AgNbO3 (Pbcm) by r²SCAN => unit-cell parameter a 5.575 Å, lattice parameter b 5.639 Å, c-axis length 15.579 Å; vs experiment: a = 5.547, b = 5.604, c = 15.642 Å (polycrystal, 295 K, on the paper's own axes)
α-Si₂U by HSE => unit-cell parameter a 3.933 Å, c-axis length 14.657 Å; vs experiment: a = 3.922, c = 14.154 Å
monoclinic WO3 (P21/c), on the r2SCAN structure by DD-r2SCANH with spin-orbit coupling => calculated minimum direct band gap 3.36 eV; vs experiment: smallest direct gap = 3.5 eV (direct optical gap, photoelectrochemical)
K₂Se₆Sn₂Zn (P4/ncc) by AM05 => unit-cell parameter a 8.361 Å, c-axis length 19.585 Å; vs experiment: a = 8.151, c = 19.57 Å (293 K, diffraction)
normal spinel Fe₂O₄Zn, based on the r²SCAN + U crystal structure by G0W0 from r2SCAN => calculated electronic band gap 2.38 eV; vs experiment: band gap = 1.96 eV
Heusler AlCo₂Ti by r2SCAN0 => heat of formation -0.69 eV per atom; vs experiment: formation enthalpy = -220 kJ/mol, or -0.57 eV/atom (powder, 298 K, high-temperature direct synthesis calorimetry)
O₃Pb₂ (P2₁/c) by BLYP => calculated electronic band gap 0.92 eV
wolframite-type O₄WZn by HSE (remark: of the electrons alone, at long wavelengths) => refractive index (RI) 2.11, optical birefringence 0.142; vs experiment: refractive index = 2.2
spinel Cr₂S₄Zn by r2SCAN0 => heat of formation -1.21 eV per atom
monoclinic MgO₄W by r2SCAN, under hydrostatic pressure => incompressibility 151 GPa; vs experiment: bulk modulus = 160 GPa (wolframite, powder, high-pressure x-ray diffraction)
Ag₂Lu (I4/mmm) by HSE => volume per atom 20.6 Å3/atom
hcp Er by revPBE+D3 => second-order elastic constant C33 94.3 GPa, second-order elastic constant C44 30.7 GPa, second-order elastic constant C66 31.4 GPa; vs experiment: C33 = 85.54 GPa (hexagonal, single crystal, 298 K), C44 = 26.45 GPa (hcp, 300 K, adiabatic)
BeSO4 (I-4) by revPBE+D3 => unit-cell parameter a 4.440 Å, c-axis length 6.986 Å; vs experiment: a = 4.493, c = 6.894 Å (tetragonal)
calcite-type BO₃V by GGA-PBEsol => volume per atom 8.8 Å3/atom; vs experiment: volume = 8.64 Å³/atom (diffraction)
AlH3 (R-3c) by r2SCAN+D4 => unit-cell parameter a 4.396 Å, c-axis length 11.736 Å; vs experiment: a = 4.449, c = 11.804 Å (α)
CsInCl3 (I4/m) by HSE06+D3 => heat of formation -1.71 eV per atom
Ag₂BaS₄Sn (I222) by vdW-DF3-opt2 => calculated electronic band gap 0.22 eV; vs experiment: band gap = 1.88 eV (orthorhombic, single crystal)
spinel N₄Sn₃ (Fd3̄m) by r2SCAN+rVV10 => volume per atom 13.1 Å3/atom
C14 TiCr2 (P63/mmc) by rev-vdW-DF2 => incompressibility 206 GPa; vs experiment: bulk modulus = 159 GPa (C14)
1T-Te₂Ti by AM05 => heat of formation -0.70 eV per atom; vs experiment: formation enthalpy = -50.9 kcal/mol
KO₆Te₂Y (Pnma) by MS2 => unit-cell parameter a 13.563 Å, lattice parameter b 6.006 Å, c-axis length 8.610 Å; vs experiment: a = 13.563, b = 5.991, c = 8.56 Å (298 K, diffraction, on the paper's own axes)
BrCsI₂Pb (Pnma) by BLYP => calculated electronic band gap 2.05 eV
SrMn2As2 (P-3m1) by GGA-PBE => m_spin(Mn) 3.55 μ_B; vs experiment: ordered moment = 3.6 μB (trigonal CaAl2Si2-type, for Mn, neutron diffraction)
tetragonal O₄PY by revPBE+D3 (remark: the highest polar mode's) => ν_TO(Γ) 1027 cm^-1